DFT results

We ran WC on the (001) face of O₃SiZn (C2/m) (16.6 Å slab) and found that its ionisation energy is 7.7 eV.

When GeO₇SiY₂ (Cm) is calculated with PBEsol, the average volume per atom is 13 Å3/atom.

We ran LDA on the (11-20) surface of TlBiSeTe (R3m) (4.4 Å film) (remark: doubtful: it includes the strain energy of another functional's geometry) and found that its γ_surf is 0.4 J m-2.

When layered Li₂MnO₃ (C2/m) is calculated with BLYP, the largest atomic spin magnetic moment is 2.329 μB. Measurements on it find an ordered moment of 2.345 μB (for Mn, 6 K, neutron powder diffraction).